Computed values

According to DFT-r2SCAN, YbZn2(PO4)2 (space group No. 2) has a theoretical band gap Eg of 0.00 eV.
At the DFT-HSE06 level, Sr6Ge2NS (space group No. 14) shows a theoretical band gap Eg of 0.00 eV.
In the lab, Bi5O7I (Ibca) shows a band gap of 2.59 eV (orthorhombic, powder, UV-Vis diffuse reflectance). According to r2SCAN+rVV10, orthorhombic Bi5O7I has a theoretical band gap Eg of 3.15 eV.
According to DFT-HSE06, TlV(SO4)2 (space group R-3) has a theoretical band gap Eg of 3.32 eV.